According to r2SCAN meta-GGA, Ni4SnY (Cmmm, #65) (on the lattice of YNi4Ge) (remark: without LO-TO splitting) has an ω_max(Γ) of 381 1/cm.

At the r2SCAN meta-GGA level, MgScGa6 (P4/mmm) shows a volume per atom of 17.3 Å³ per atom.

According to DFT (PBEsol), Al2GaNi2V (I4/mmm, #139) has a volume per atom of 12.4 Å³ per atom.

According to HSE06 hybrid DFT, hexagonal PdTe (-1.5% uniaxial strain along [0001]) (remark: without LO-TO splitting) has an ω_max(Γ) of 195 1/cm.

At the DFT-LDA level, Cd2Mn2SeTe3 (P3m1) (on the lattice of Cd2Zn2SeTe3) shows an electronic DOS in a window of about ±0.2 eV centered on the Fermi energy of 0.317 states/eV per atom, a spin polarisation near the Fermi level of -82.14 % and a maximum atom-resolved spin moment of 4.162 μ_B.

At the HSE06 hybrid DFT level, LaSc5O9 (Cm) (-0.8% uniaxial strain along [010]) shows a theoretical electronic band gap of 4.70 eV.

At the r2SCAN meta-GGA level, CaCs2MgSe6Y2 (Amm2, #38) shows a heat of formation of -1.88 eV/atom.

In the lab, FeNbSb (F-43m) shows a band gap of 0.51 eV (at an unstated temperature, from high-temperature transport measurements). At the HSE06 hybrid DFT level, FeNbSb half-Heusler shows a theoretical electronic band gap of 1.26 eV.